Simulation summary

| formula | space group | case | method | remark | result | experiment |
|---|---|---|---|---|---|---|
| LiMg14SbO16 | P4/mmm | - | GGA-PBEsol | - | cell volume per atom 10 Å³/atom | - |
| CoNiIn$_2$ | P4/mmm | - | MACE-MPA-0 (machine-learned potential) | - | ΔH$_f$ 0.0 eV per atom | - |
| ordered Mg$_{0.25}$Cd$_{0.25}$Zn$_{0.5}$O | P3m1 | +1% biaxial strain in the (11-20) plane | GGA-PBE | - | harmonic average of the effective mass of holes over crystal directions 0.737 mₑ | - |
| MnFe$_3$Co$_2$Ni$_2$ | Fmmm | +2% biaxial strain in the (001) plane | PET-OMat-S (machine-learned potential) | - | cell volume per atom 12 Å³/atom | - |
| HfTiSi2 | Cmmm | - | LAK | doubtful: it includes the strain energy of another functional's geometry | ΔH$_f$ -0.3 eV per atom | - |
| Pt$_3$NiSi$_4$ | Pm | - | revPBE | - | density of states within about 0.2 eV of the Fermi energy 0.264 states/eV per atom | - |
| β-Co | - | - | GGA-PBE | - | bulk modulus K 211 GPa | bulk modulus = 182 GPa (300 K) |
| Al4PAs2Sb | Amm2 | - | PET-OMat-S (machine-learned potential) | - | cell volume per atom 24 Å³/atom | - |
| ordered Ca$_{0.5}$Ba$_{0.5}$Hf$_{0.5}$Zr$_{0.5}$O$_3$ | Pm | - | r²SCAN | - | cell volume per atom 14 Å³/atom | - |
| CeSi | Pnma | -3% uniaxial strain along [010], other dimensions held | GGA-PBE | - | avg. NN distance r$_{NN}$ 2.717 Å; minimum first-shell distance around Ce 2.999 Å; d$_{max}$ from Ce to its first coordination shell 3.214 Å | - |
| Sr$_2$SnTiO$_6$ | Fm$\bar{3}$m | - | SevenNet-0 (machine-learned potential) | - | cell volume per atom 13 Å³/atom | - |
| cubic CaVO3 | Pm-3m | at 9 GPa | LDA | doubtful | largest on-site spin moment 0.000 μ_B | - |
| In$_2$O$_3$ | R3m | - | GW (G0W0@PBE) | - | calculated bandgap energy 1.2 eV | In2O3 (Ia-3): band gap = 2.62 eV (single crystal, indirect forbidden, optical absorption) |
| HfSn$_3$O$_8$ | P$\bar{4}$2m | - | GGA-PBEsol | - | cell volume per atom 11 Å³/atom | - |
| SnSi9C2 | Cm | - | PET-OMat-S (machine-learned potential) | - | lowest optical-branch frequency at the BZ center (negative for an imaginary mode) 67.82 cm⁻¹ | - |
| ordered Mg$_2$Cd$_{0.5}$Hg$_{0.5}$As$_2$ | Pm | - | MACE-MPA-0 (machine-learned potential) | - | bulk modulus K 49 GPa | - |
| cubic KNbO$_3$ | - | +2% biaxial strain in the (001) plane | GGA-PBEsol | - | strain energy per atom 13.31 meV per atom; average in-plane stress (σ$_{xx}$ + σ$_{yy}$)/2 (tensile > 0) 8.341 GPa | - |
| ordered Zn$_{0.875}$Cd$_{0.125}$S | P3m1 | - | GGA-PBE | - | density ρ 4.108 g cm⁻³; avg. NN distance r$_{NN}$ 2.369 Å; a-axis lattice constant 7.781 Å; lattice parameter c 6.373 Å; mean bond length between the Cd site and its 4 nearest neighbours 2.523 Å | - |
| HfSi2C3 | P3m1 | - | HSE06@PBE | - | calculated bandgap energy 1.8 eV | - |
| PdTa$_2$S$_4$Se$_2$ | - | two-dimensional structure, +1% biaxial strain in its plane | PET-OMAD-S (machine-learned potential) | - | strain energy per atom 2.123 meV per atom; average in-plane stress σ$_{2D}$ (+ tensile, − compressive) 1.003 N/m | - |
| ordered In$_{0.75}$Ga$_{0.25}$Sb$_{0.25}$P$_{0.75}$ | R3m | -0.5% biaxial strain in the (0001) plane | r²SCAN | without LO-TO splitting | highest Γ-point phonon frequency 314 cm⁻¹ | - |
| Sr$_3$TlMnO$_6$ | C2/c | - | PBE+U | - | a-axis lattice constant 9.356 Å; b 9.800 Å; lattice parameter c 7.106 Å; β (conventional cell) 91.00 deg | - |
| SnSi7 | P-4m2 | - | LDA | - | calculated bandgap energy 0.2 eV | - |
| AgCuO | P4$_3$22 | - | GGA-PBEsol | - | ΔH$_f$ -0.3 eV per atom | - |